First-principles data

According to HSE06+D3(BJ), cinnabar (mercury sulfide) (P3221) ((11-20) in-plane biaxial strain of -1.6%) (remark: without LO-TO splitting) has a highest optical phonon frequency at Γ of 349 cm-1. As measured, unstrained HgS (P3121) has a highest zone-centre phonon of 342 cm⁻¹ (Raman and infrared spectroscopy).
At the TASK level, ZnInAsTe (R3m) shows an electron effective mass of 0.08 m0.
At the DFT (r2SCAN) level, Ca2SrBr6 (P-62m) shows an enthalpy of formation of -2.38 eV/atom.
According to WC, Ag2SrGeCl6 (R3) (remark: doubtful) has a directional harmonic mean hole mass ⟨1/mh*⟩⁻¹ of 1.488 m0.
According to DFT (PBEsol), NaNbS3 (R-3) has a lowest optical phonon frequency at Γ (imaginary shown as negative) of 59.93 cm-1, a mean electronic dielectric constant ε∞ of 9.207 and a directionally averaged long-wavelength refractive index of 3.034.
According to HSE12, Ni3Al2Si (P4/mmm) has an atomic volume of 11.4 Å³/atom.
According to DD-r2SCANH, HfAuAl (F-43m) ((001) in-plane biaxial strain of +1%) has a calculated band gap of 0.92 eV.
According to SevenNet-l3i5 (machine-learned potential), NaBi2TaO6 (R3) has an elastic stiffness coefficient c44 of 26.61 GPa, a VRH Poisson's ratio of 0.315, a polycrystalline longitudinal elastic wave velocity vl of 3.494 km s⁻¹, a vt (polycrystal) of 1.815 km s⁻¹ and a θD from the mean sound velocity of 245.2 K.
At the MACE-MPA-0 (machine-learned potential) level, Mg3InGe8 (R-3m) shows a lowest optical phonon frequency at Γ (imaginary shown as negative) of 45.18 cm-1.
According to DFT (r2SCAN), Pb2Cd2S3Te (Pm) has a calculated min. direct gap of 1.609 eV.
At the evGW0@r2SCAN level, AlBiO3 (C2/m) (-1% biaxial strain in the (001) plane) shows a calculated band gap of 4.09 eV.
According to hybrid DFT (HSE06), AcSBr (P4/nmm) (remark: without LO-TO splitting) has a highest optical phonon frequency at Γ of 252 cm-1.
At the DFT (PBEsol) level, ordered Rb0.5Cs0.5O3 (Cmmm) shows an enthalpy of formation of -0.69 eV/atom.
According to DFT (r2SCAN), RbNaMgO2 (C2/c) ((001) in-plane biaxial strain of -1.5%) has a lowest optical phonon frequency at Γ (imaginary shown as negative) of 62.55 cm-1, a mean electronic dielectric constant ε∞ of 2.844 and a directionally averaged long-wavelength refractive index of 1.686.
According to TPSS, Al5PN2Sb2 (Imm2) has a density of states within about 0.2 eV of the Fermi energy of 0.293 states/eV per atom.
According to DFT (PBEsol), B4P3Sb (P3m1) has a lowest optical phonon frequency at Γ (imaginary shown as negative) of 104.2 cm-1.
At the PET-OMAD-S (machine-learned potential) level, KBC (P63/mmc) shows an atomic volume of 11.3 Å³/atom.
At the HSE06+BSE level, BaCaB2O5 (C2) shows a binding energy of the first direct exciton of 1.090 eV, a photon energy of the first optically allowed exciton resonance of 5.613 eV and a refractive index at 589 nm including excitonic effects of 1.803.
According to hybrid DFT (HSE06), In2AlGa3N6 (P1) (remark: doubtful: it includes the strain energy of another functional's geometry) has an enthalpy of formation of -0.46 eV/atom.
According to DFT (LDA), potassium tetrafluoroaurate (I4/mcm) has an atomic volume of 15.2 Å³/atom. In experiments on it, the volume is 17.01 Å³/atom (diffraction).
According to MACE-MPA-0 (machine-learned potential), Al2InBNP3 (Cm) has an atomic volume of 17.1 Å³/atom.
According to hybrid DFT (HSE06), niobium pentoxide (C2/m) has a calculated band gap of 4.00 eV. As measured, Nb2O5 (phase not stated) has a band gap of 3.4 eV (n-type).
According to SCAN+rVV10, SnSeS (P2/m) has an atomic volume of 25.2 Å³/atom.
According to r2SCAN-L, Hf4IrAu (P4/mmm) (under uniaxial strain of +2% in the [001] direction) has a density of states within about 0.2 eV of the Fermi energy of 0.508 states/eV per atom, a strain energy of 2.493 meV atom⁻¹ and a σ (uniaxial, tension positive) of 1.946 GPa.